formula; symmetry; case; method; remark; result; experimental value
Mn₄CoAl₅; P4/mmm; -; PBEsol; -; "density of states within about 0.2 eV of the Fermi energy 0.470 states/eV per atom; spin polarisation of the electronic states near the Fermi level -27.81 %; largest local magnetic moment (spin contribution) 2.231 μ_B"; -
HgMgSe₂; R3m; -; LDA; -; volume 26.6 Å^3/atom; -
MnCoFe₂; P4/mmm; uniaxial strain ε = +0.75% along [001]; PBEsol; -; "lattice parameter a 2.759 Å; lattice constant c 5.684 Å; D_calc 8.656 g/cm3; avg. NN distance rNN 2.412 Å; shortest bond length from Co to its first coordination sphere 2.417 Å; d_max from Co to its first coordination shell 2.417 Å"; -
Y₃Al₃Ta₂O₁₄; C2; -; HSE06; -; calculated electronic band gap 5.04 eV; -
Ti₇P₃; P6₃mc; -; HSEsol; -; density of states within about 0.4 eV of the Fermi energy 0.606 states/eV per atom; -
EuSrTi2O6; I-42m; -1.5% biaxial strain in the (001) plane; PBEsol+SOC; -; net spin moment 0.67 Bohr magnetons per atom; -
β-nickel diarsenide; -; -; PBEsol; -; volume 16.1 Å^3/atom; volume = 16.29 Å³/atom (diffraction)
CaLa2PbO6; R-3; -; N12; -; electron band mass 0.77 m_e; -
LaAg₂Zn; C2/c; -; PBEsol; -; formation enthalpy -0.26 eV atom⁻¹; -
Mg₂Pt₃Si; R3̄m; -; PET-OMat-S (machine-learned potential); -; "GH 68.80 GPa; Young's modulus E in the Hill approximation 178.7 GPa; C11 263.4 GPa; C12 83.46 GPa; C13 90.26 GPa; C33 275.7 GPa"; -
Hg₃STe₂; Imm2; -; PBEsol; -; volume 31.3 Å^3/atom; -
zircon-type scandium vanadate; -; (110) in-plane biaxial strain of -3%; PBEsol; -; calculated electronic band gap 2.69 eV; unstrained ScVO4 (I41/amd): optical gap = 3.49 eV (77 K, lowest band of the luminescence excitation spectrum)
Fr₂PdF₅; P4/mmm; -; OFR2; doubtful: it includes the strain energy of another functional's geometry; formation enthalpy -2.14 eV atom⁻¹; -
Li₉NS₃; Pm3̄m; -; HSEsol; -; "calculated minimum direct band gap 3.409 eV; median of the optical transition energies 7.922 eV"; -
ScHf₂Fe₉; R3̄m; (0001) in-plane biaxial strain of +1.5%; PBEsol; -; volume 13.1 Å^3/atom; -
Ta3Pb3C4Ge2; Pmm2; -; r²SCAN; -; density of states within about 0.4 eV of the Fermi energy 0.488 states/eV per atom; -